Simulation summary

Compound, Symmetry, Theory, Volume per atom [A^3/atom], experiment
Cs2K2Mg4SbAs3, "I4mm, tetragonal", PET-MAD-S 1.6 (machine-learned potential), 30.7, -
Cs2AgCuBr3Cl3, "Fmm2, orthorhombic", SevenNet-l3i5 (machine-learned potential), 31.9, -
montroydite (mercury(II) oxide), "Pnma, orthorhombic", r²SCAN+D3(BJ), 16.2, volume 16.07 Å³/atom (diffraction)
Ta10Nb, C2/m, PBEsol, 17.7, -
CsClF6, "R-3m, rhombohedral", r2SCAN, 17.5, -
TiAg2, "P4/nmm, tetragonal", EAM (force field), 17.5, -
Sn4Cd4S4TeSe3, "Fmm2, orthorhombic", MACE-MPA-0 (machine-learned potential), 25.1, -
Hg6Cd2Se3STe4, "Pm, monoclinic", Stillinger-Weber (force field), 30.3, -
ScAgSe2, "P2_12_12_1, orthorhombic", HSE06, 22.4, -
Ge2Te3, "R-3m, rhombohedral", SevenNet-l3i5 (machine-learned potential), 28.0, -
Rh6TiAl, Pmm2, PET-MAD-S 1.6 (machine-learned potential), 13.9, -
KHI2, I4/mcm, vdW-DF3-opt1, 32.1, -
NaNbO3, R3c, LDA, 11.5, "volume 11.93 Å³/atom (84 K, diffraction)"
Y3AuZn2, "P4/mmm, tetragonal", LDA, 21.1, -
Cr6FeCoB4, "Amm2, orthorhombic", MACE-MPA-0 (machine-learned potential), 9.1, -
Nb5In, "P4/mmm, tetragonal", r2SCAN, 18.6, -
BaGa2Si2, "Cmcm, orthorhombic", MACE-MPA-0 (machine-learned potential), 23.2, -
Ni3GeSe4, "Amm2, orthorhombic", PET-OMat-S (machine-learned potential), 20.4, -
B1 quicklime, -, PBEsol, 13.5, "volume 13.94 Å³/atom (298 K, diffraction)"
AlIn4As2Sb3, Cm, PBEsol, 30.8, -
Mg2SnGeO6, "C2/m, monoclinic", rigid-ion Morse (force field), 10.2, -
BaSrNiSbO6, "F-43m, cubic", TM, 12.5, -
AgSbO2, "P2_1/m, monoclinic", r2SCAN, 17.4, -
Hg2SnGeAsP3, "P1, triclinic", BEEF-vdW, 26.0, -